| compound | symmetry | case | method | theoretical bandgap energy [eV] | lab value |
|---|---|---|---|---|---|
| AlInO3 | No. 155 | - | mBJ | 4.08 | - |
| C2SiZr | No. 160 | [0001] axis strained uniaxially by +1.5% | LDA | 0.85 | - |
| FeGeSn | No. 46 | AFM, alternating (100) planes | r2SCAN | 0.00 | - |
| GaN3ScY | No. 156 | - | GW (G0W0@PBE) | 1.53 | - |
| Ge2Sc2Te5 | No. 164 | - | GLLB-SC | 1.15 | - |
| KHTa2O6 | R3 | - | vdW-DF | 3.75 | - |
| Cd2MgSe4Zn | No. 82 | (001) in-plane biaxial strain of -2.4% | HSE06@PBE | 1.95 | - |
| ordered Ta0.5Nb0.5N | No. 25 | - | optB88-vdW | 0.00 | - |
| SSeW | No. 164 | (0001) in-plane biaxial strain of +1.2% | HSE06@PBE | 1.15 | SSeW (P3m1): optical gap 1.89 eV (film, 1 layer, 4 K, reflectance contrast and photoluminescence) |
| CdCu4S8Sn2Zn | No. 111 | +1% (001) biaxial strain, out-of-plane dimension fixed | HSE06 | 1.06 | - |
| AlGaN2 | P3m1 | -3% biaxial strain in the (11-20) plane, other dimensions held | GW (G0W0@PBE) | 4.79 | - |
| InAl3C3 | P-6m2 | -1.5% uniaxial strain along [1-100] | PBE | 0.00 | - |